DFT results

With LDA, we obtain for SiC (silicon carbide) (space group Cmmm) (pressurized to 3 GPa) a volume of 13.8 Å3/atom. In experiments on SiC (R3m) at ambient pressure, the volume is 10.33 Å³/atom (diffraction). Calculations on GaGeSb (space group R-3m) with r2SCAN yield a volume of 26.9 Å3/atom. With PBEsol, we obtain for NaAgSe (space group F-43m) a volume of 22.1 Å3/atom. With r2SCAN, we obtain for CaPdBi2O6 (space group R3) a volume of 14.1 Å3/atom.